{"formula": "Na3CrH6", "sg": "C2/m", "xc": "HSE06", "total magnetic moment per atom [μB per atom]": 0.3}
{"formula": "Fe3Ge", "sg": "Pm-3n", "xc": "mBEEF", "total magnetic moment per atom [μB per atom]": 2.0, "experiment": "Fe3Ge (hexagonal DO19, P63/mmc): saturation moment per atom = 1.637 μB (5 K, VSM magnetometry)"}
{"formula": "Mn3N2", "sg": "I4/mmm", "case": "(001) plane strained biaxially by +2%", "xc": "OFR2", "remark": "not the ground state", "total magnetic moment per atom [μB per atom]": 1.4}
{"formula": "MnFe8Pd2Ni", "sg": "Pmm2", "xc": "PBEsol", "remark": "doubtful", "total magnetic moment per atom [μB per atom]": 1.3}